Simulation summary

HSE06 predicts that tetragonal manganese nitride (Mn3N2) (space group P4/mmm) has a maximum local spin moment of 3.836 Bohr magnetons. In the lab, Mn3N2 (I4/mmm) shows an ordered moment of 3.4 μB (for Mn, 11 K, neutron powder diffraction).
BEEF-vdW gives monoclinic Mn6Ca3SI17 (space group Cm) a maximum local spin moment of 4.387 Bohr magnetons.
LDA predicts that silicon substituting for oxygen (Si_O) (site 1 of 3) in orthorhombic tantalum oxide (Ta2O5) (space group Pmmn) (with 10% silicon) has a maximum local spin moment of 0.010 Bohr magnetons.
HSE06 gives Rb2MoWCl12 (space group R-3m) a maximum local spin moment of 0.891 Bohr magnetons.
HSE06 predicts that the (100) facet of orthorhombic strontium gadolinium oxide (Sr2GdO4) (space group Pbam) (6.1 Å thick) has a maximum local spin moment of 6.828 Bohr magnetons.
vdW-DF-cx predicts that rhodium substituting for copper (Rh_Cu) in 3R delafossite CuYO2 (with 14.3% rhodium) (remark: doubtful: differences from other cells or methods may come from unequal k-meshes, smearings or other settings) has a maximum local spin moment of 1.491 Bohr magnetons.
OFR2 gives orthorhombic zinc nickel oxide (Zn3NiO4) (space group Cmmm) (remark: not the ground state) a maximum local spin moment of 1.574 Bohr magnetons.
HSE06 gives the (100) facet of orthorhombic tungsten vanadium oxide (WVO4) (space group Pmn2_1) (5.6 Å thick) a maximum local spin moment of 1.545 Bohr magnetons.
PBEsol predicts that the (010) surface of IrCoNiAl3 (space group Amm2) (8.2 Å film) has a maximum local spin moment of 0.000 Bohr magnetons.
mBEEF gives hexagonal nickel molybdenum oxide (Ni2Mo3O8) (space group P6_3mc) a maximum local spin moment of 1.686 Bohr magnetons. In the lab, it shows an ordered moment of 1.47 μB (hexagonal, polar honeycomb M2Mo3O8 type, single crystal, for Ni, 2 K, single-crystal neutron diffraction).
HSE06 predicts that monoclinic CoI2O6 (100) (space group P2_1) (10.8 Å thick) has a maximum local spin moment of 2.709 Bohr magnetons.
PBEsol gives rhombohedral manganese hafnium tin oxide (Mn2HfSnO6) (space group R3) a maximum local spin moment of 4.110 Bohr magnetons.
r²SCAN gives TlMnAsI6 (space group P312) a maximum local spin moment of 4.618 Bohr magnetons.
rVV10 predicts that antimony substituting for lead (Sb_Pb) in triclinic HPb2PF10 (space group P-1) (1 of 4 replaced) (remark: doubtful: differences from other cells or methods may come from unequal k-meshes, smearings or other settings) has a maximum local spin moment of 0.215 Bohr magnetons.
HSE06 gives hexagonal manganese mercury selenide (MnHgSe2) (space group P6_3/mmc) a maximum local spin moment of 3.728 Bohr magnetons.
r²SCAN gives the (010) surface of RuInO4 (space group P2/c) (11.4 Å film) (remark: not the ground state; doubtful: two programs disagree under PBEsol) a maximum local spin moment of 1.649 Bohr magnetons.
SOGGA gives tellurium substituting for chlorine (Te_Cl) (2-fold site) in a sheet of plutonium chloride (PuCl3) (1 of 24 replaced) a maximum local spin moment of 4.995 Bohr magnetons.
r2SCAN+rVV10 predicts that a neutral Te interstitial in BaFeTeO6 (space group P312) (27-atom cell) has a maximum local spin moment of 3.968 Bohr magnetons.
HISS predicts that a sheet of MgMn2Cl6 (space group C2/m) (1 layer) (remark: not the ground state) has a maximum local spin moment of 4.644 Bohr magnetons.
r²SCAN predicts that the (110) facet of triclinic gadolinium copper oxide (Gd3CuO6) (space group P-1) (8.8 Å thick) has a maximum local spin moment of 6.907 Bohr magnetons.
PBEsol+SOC predicts that orthorhombic CrSCl (space group Pmmn) has a maximum local spin moment of 2.904 Bohr magnetons and a magnitude of the largest atomic orbital magnetic moment of 0.026 Bohr magnetons.
r²SCAN gives Mg substituting for Na (6-fold site) in Na5LaW4O16 (space group I41/a) (1 in 10) (remark: doubtful: two programs disagree under PBEsol) a maximum local spin moment of 0.362 Bohr magnetons.
PBEsol predicts that triclinic Mn2Ca2O2SSe (space group P1) (remark: doubtful: it relaxed to a cell whose proportions differ from the given one's by over 8%) has a maximum local spin moment of 3.495 Bohr magnetons.
PBEsol+SOC predicts that the (110) facet of monoclinic nickel vanadium oxide (NiVO4) (space group C2/c) (4.5 Å thick) has a maximum local spin moment of 0.619 Bohr magnetons and a magnitude of the largest atomic orbital magnetic moment of 0.052 Bohr magnetons.
MS0 predicts that a neutral molybdenum vacancy (V_Mo) (next to 5 S and 1 Te) in a sheet of Mo3S5Te (27-site supercell) has a maximum local spin moment of 0.343 Bohr magnetons.
r²SCAN predicts that the (11-20) surface of Ta2NbVN4 (space group P-6m2) (5.8 Å film) (remark: doubtful: differences from other cells or methods may come from unequal k-meshes, smearings or other settings) has a maximum local spin moment of 1.124 Bohr magnetons.
r²SCAN predicts that gold substituting for nickel (Au_Ni) (next to 4 C) in tetragonal NiCsC2N2Cl (space group I4/mmm) (1 of 4 replaced) has a maximum local spin moment of 1.610 Bohr magnetons.
EV93 predicts that triclinic potassium chromium oxide (KCr3O8) (space group P-1) has a maximum local spin moment of 2.648 Bohr magnetons.
rev-vdW-DF2 predicts that tetragonal rubidium chromium hydride (Rb2CrH5) (space group P4/mmm) (remark: not the ground state) has a maximum local spin moment of 2.881 Bohr magnetons.
GAM predicts that clinopyroxene MnNaGe2O6 has a maximum local spin moment of 3.814 Bohr magnetons. Experiment gives it an ordered moment of 1.92 μB (for Mn, 3 K, neutron powder diffraction).
r²SCAN gives cubic strontium iridium oxide (Sr2Ir2O7) (space group Fd-3m) a maximum local spin moment of 0.217 Bohr magnetons.
r²SCAN predicts that arsenic substituting for zinc (As_Zn) in β-MoZnO4 (1 of 4 replaced) (remark: doubtful: differences from other cells or methods may come from unequal k-meshes, smearings or other settings) has a maximum local spin moment of 0.267 Bohr magnetons.